formula; symmetry; case; experiment; functional; result
rutile GeO2; -; (001) surface plane, 7.2 Å film; -; PET-MAD-S 1.6 (machine-learned potential); surface energy σ 2.38 J m⁻²
AlB2-type CrB2; -; neutral point defect v_B, 24-atom cell; -; GGA-PBEsol; "density of states within about 0.4 eV of the Fermi energy 0.606 states/eV per atom; total magnetic moment per cell 0.000 Bohr magnetons; maximum spin magnetic moment on a single atom 0.631 Bohr magnetons"
Sb2Se3; Pnma; free-standing 2D crystal, 2 layers; Sb2Se3 (orthorhombic, Pbnm setting, Pnma): ionisation energy 5.13 eV ((100) face, XPS valence band edge and secondary electron cut-off); PBE0@PBE; ionization energy 5.58 eV
WMoB; P3m1; -; -; r²SCAN; density of states within about 0.4 eV of the Fermi energy 0.376 states/eV per atom